| Crystal | Symmetry | System | Theory | Calculated band gap E_g [eV] | measured |
|---|---|---|---|---|---|
| RuCoCuAl | P4mm | +2.25% shear strain between [001] and [110] | PBEsol+SOC | 0.00 | - |
| Rb2CsNbO4 | I-42m, tetragonal | - | HSE | 4.98 | - |
| NaC9H7O7 | P-1 | -1.5% uniaxial strain along [001] | r²SCAN+D3(BJ) | 3.49 | - |
| Co3N | P6322 | spins ferromagnetic | v2-sregTM | 0.00 | - |
| PtSe2 | R-3m | - | r²SCAN+rVV10 | 0.17 | PtSe2 (1T, P-3m1): band gap = 0.62 eV (film, bilayer, scanning tunneling spectroscopy) |
| C4H6N2Te3 | P2_1/c, monoclinic | - | mBEEF | 1.80 | - |
| Ti3NbMn4 | Pmmm, orthorhombic | +6.75% [010]/[100] shear strain | r²SCAN | 0.00 | - |
| Ni2Se3 | R-3m | on the lattice of Pd2Se3 | vdW-DF-cx | 0.00 | - |
| VHfS2Se2 | C2/m, monoclinic | - | DFT-LDA | 0.00 | - |
| ordered Mg0.4Cd0.4Zn0.2Te | Imm2, orthorhombic | - | HSE | 2.21 | - |
| MgCd3O4 | Cmmm | Imma order | r²SCAN0 | 2.41 | - |
| C14H4S12 | P-1, triclinic | at 4 gigapascals | TASK | 0.99 | - |
| Mo2SnC | R3m, rhombohedral | - | HSE | 0.00 | - |
| Ga5NAs2Sb2 | R3m, rhombohedral | - | r²SCAN+SOC | 0.00 | - |
| NiMoO4 | Cmcm, orthorhombic | up-up-down-down spin configuration | r²SCAN | 2.37 | NiMoO4 (monoclinic alpha-NiMoO4, C2/m): band gap = 2.35 eV (powder, UV-Vis absorption) |
| Ta5CoSi2 | P-4m2, tetragonal | fixed V5CoSi2 cell | LAK | 0.00 | - |
| RhPt2Cu4Ni | I4/mmm, tetragonal | - | HISS+SOC | 0.00 | - |
| TaS2 | R-3m, rhombohedral | - | MGGAC | 0.00 | - |
| Pb5Te2I6 | C2/m, monoclinic | - | HSE | 1.46 | - |
| Ag2ZnSnSe2Te2 | C2, monoclinic | - | HSE12 | 0.81 | - |
| ordered BiOCl0.5Br0.5 | - | ultrathin sheet, biaxially strained in plane by -2% | HSE | 3.63 | - |
| Pd4Ni3Sn2 | C2/m, monoclinic | - | HISS | 0.00 | - |
| C2N2Te2 | P212121 | at 4 GPa | HSE06+D3 | 2.64 | - |
| MoW2Al6 | C222, orthorhombic | - | PBEsol+DMFT | 0.00 | - |